DFT-r2SCAN gives copper zinc tin selenide (Cu2ZnSnSe4) in Pmn2_1 a calculated Eg of 0.00 eV. Experiment gives Cu2ZnSnSe4 (tetragonal (kesterite or stannite), I-4) a band gap of 0.93 eV (300 K, spectroscopic ellipsometry). DFT-HSE06 gives LaSn2TaO6 in Fm-3m a calculated Eg of 2.28 eV. HSE06+D3 gives ordered Bi2Te2Se0.5S0.5 in P2/m (-0.75% uniaxial strain along [010]) a calculated Eg of 0.75 eV. DFT-HSE06 predicts that PtAgCu2Al6 in P3m1 has a calculated Eg of 0.00 eV. B1WC gives cubic antiperovskite Ca3GeO in Pm-3m a calculated Eg of 0.64 eV. Experiment gives Ca3GeO (Imma) a band gap of 0.8 eV (powder, diffuse reflectance). r2SCANh+SOC predicts that Sn2CaS3 in P-3m1 (at 1.5 GPa) has a calculated Eg of 0.92 eV. v2-sregTM gives Zn2Ag2Sr3Sb4 in P-3m1 a calculated Eg of 0.00 eV. PBEsol+DMFT predicts that Al6MnCa in P4/mmm has a calculated Eg of 0.00 eV.